{"formula": "ordered Si0.5Ge0.5", "sg": "P63/mmc", "xc": "SevenNet-0 (machine-learned potential)", "remark": "doubtful: it relaxed to a cell whose proportions differ from the given one's by over 8%", "average volume per atom [A^3/atom]": 17.9}
{"formula": "TiSi5C6", "sg": "P3m1", "xc": "r²SCAN", "a-axis lattice constant [angstrom]": 3.109, "unit cell dimension c [angstrom]": 15.44, "mass density [g cm⁻³]": 3.343, "nearest-neighbor distance averaged over all atoms [angstrom]": 1.899}
{"formula": "chalcopyrite silver indium ditelluride", "xc": "GGA-PBEsol", "E_f [eV per atom]": -0.22, "lab value": "formation enthalpy -123 kJ/mol"}
{"formula": "cobalt monoboride (CoB)", "sg": "Pnma", "xc": "RPBE", "remark": "doubtful", "DOS near E_F (about ±0.2 eV) [states/eV per atom]": 0.201}
{"formula": "trimagnesium diarsenide (Mg3As2)", "sg": "Pn-3m", "case": "+2.4% biaxial strain in the (001) plane, other dimensions held", "xc": "SCAN", "energy relative to the unstrained structure [meV/atom]": 10.30, "half-trace of the in-plane stress tensor (compression negative) [GPa]": 2.900}
{"formula": "InSbTe3", "case": "sheet, -1% uniaxial strain along a shortest lattice vector", "xc": "GGA-PBEsol", "remark": "doubtful: the cells may differ in a second way, such as a distortion that only some of them made, so their differences needn't come from the stated change", "valence band maximum below the vacuum level [eV]": 4.87}
{"formula": "Cu2ZnSnO4", "sg": "P-3m1", "case": "-0.5% biaxial strain in the (0001) plane", "xc": "GGA-PBEsol", "a-axis lattice constant [angstrom]": 3.217, "unit cell dimension c [angstrom]": 11.52, "mass density [g cm⁻³]": 6.034, "nearest-neighbor distance averaged over all atoms [angstrom]": 1.894, "minimum first-shell distance around Zn [angstrom]": 2.102, "longest Zn bond length in the first coordination shell [angstrom]": 2.102}
{"formula": "boron nitride (BN)", "sg": "P-6m2", "case": "-0.8% biaxial strain in the (0001) plane", "xc": "rev-vdW-DF2", "computed smallest direct gap [eV]": 4.474, "lab value": "BN (hexagonal (h-BN), P63/mmc): smallest direct gap 6.4 eV (film, 300 K, photocurrent spectroscopy)"}
{"formula": "Ir5CoSi2Ge", "sg": "Pm", "xc": "MACE-MPA-0 (machine-learned potential)", "softest optical mode frequency at q = 0 (negative if unstable) [cm⁻¹]": 55.89}
{"formula": "alpha-Ta2C", "sg": "P-3m1", "case": "-1% biaxial strain in the (0001) plane", "xc": "LAK", "DOS near E_F (about ±0.2 eV) [states/eV per atom]": 0.206, "average electron speed at the Fermi level [10⁵ m/s]": 5.421}
{"formula": "rock salt tantalum(IV) carbide", "xc": "LDA", "K_0 [GPa]": 361, "lab value": "bulk modulus 330 GPa (298 K, isothermal)"}
{"formula": "CoV2", "sg": "Fm-3m", "xc": "GGA-PBEsol", "E_f [eV per atom]": 0.37}
{"formula": "BiNbBr8", "sg": "C2/m", "case": "+1.5% biaxial strain in the (001) plane", "xc": "LDA", "computed smallest direct gap [eV]": 0.360}
{"formula": "TiBr3", "case": "sheet, -0.75% uniaxial strain along a shortest lattice vector", "xc": "r²SCAN", "conduction band minimum below the vacuum level [eV]": 5.01}
{"formula": "LiAgSe", "sg": "P4/nmm", "case": "-1% biaxial strain in the (001) plane", "xc": "GGA-PBE", "energy relative to the unstrained structure [meV/atom]": 0.932, "half-trace of the in-plane stress tensor (compression negative) [GPa]": -0.815}
{"formula": "SbPO5", "sg": "Cc", "xc": "GGA-PBE", "average volume per atom [A^3/atom]": 17.5, "lab value": "SbPO5 (C2/c): volume 12.35 Å³/atom (diffraction)"}